First-principles data

At the DFT (PBEsol) level, tetragonal GaAlCu2Te4 (I-4) (m/n superlattice, m = 1, n = 1) shows a volume per atom of 26.8 Å³/atom.
According to HSE06 hybrid DFT, CsRbCu2SSe (Amm2) (1 + 1 superlattice) has a volume per atom of 34.5 Å³/atom.
According to Stillinger-Weber (force field), monoclinic Cd2Zn2SSeTe2 (C2) (m/n superlattice, m = 1, n = 1) has a volume per atom of 27.2 Å³/atom.
At the r2SCAN meta-GGA level, tetragonal In6ZrHf (I4mm) (m/n superlattice, m = 1, n = 1) shows a volume per atom of 22.2 Å³/atom.
At the HSE06 hybrid DFT level, triclinic Pt6PdCoSi2Ge2 (P1) (m/n superlattice, m = 2, n = 2) shows a volume per atom of 14.5 Å³/atom.
At the SevenNet-l3i5 (machine-learned potential) level, rhombohedral IrRuGaTi (R-3m) (m/n superlattice, m = 2, n = 2) shows a volume per atom of 14.5 Å³/atom.
According to r2SCAN meta-GGA, tetragonal PbMgP2 (I-42d) has a volume per atom of 26.4 Å³/atom.
According to PET-OMat-S (machine-learned potential), NbAl (I41/amd) has a volume per atom of 17.2 Å³/atom.
According to HSE06 hybrid DFT, orthorhombic Al2Ag3Cu3 (Pmm2) (m/n superlattice, m = 1, n = 1) has a volume per atom of 14.8 Å³/atom.
At the rev-vdW-DF2 level, monoclinic HgCdO2 (P21/c) (m/n superlattice, m = 2, n = 2) shows a volume per atom of 14.6 Å³/atom. Experimentally, HgCdO2 (C2/m) has a volume of 15.04 Å³/atom (diffraction).
At the optB88-vdW level, CaGeN (P4/nmm) shows a volume per atom of 16.5 Å³/atom.
At the DFT (PBEsol) level, Bi2TaNbO8 (P-1) (2 + 2 superlattice) shows a volume per atom of 13.1 Å³/atom.
At the DFT (PBEsol) level, hexagonal InAu (P63/mmc) shows a volume per atom of 21.9 Å³/atom.
At the DFT (PBEsol) level, orthorhombic MgAgSc2 (Cmcm) shows a volume per atom of 20.6 Å³/atom.
At the r2SCAN meta-GGA level, PdAu (Fd-3m) (2 + 2 superlattice) shows a volume per atom of 16.4 Å³/atom.
According to MACE-MPA-0 (machine-learned potential), tetragonal Cr8NbTaHf2 (P-4m2) (m/n superlattice, m = 2, n = 2) has a volume per atom of 14.6 Å³/atom.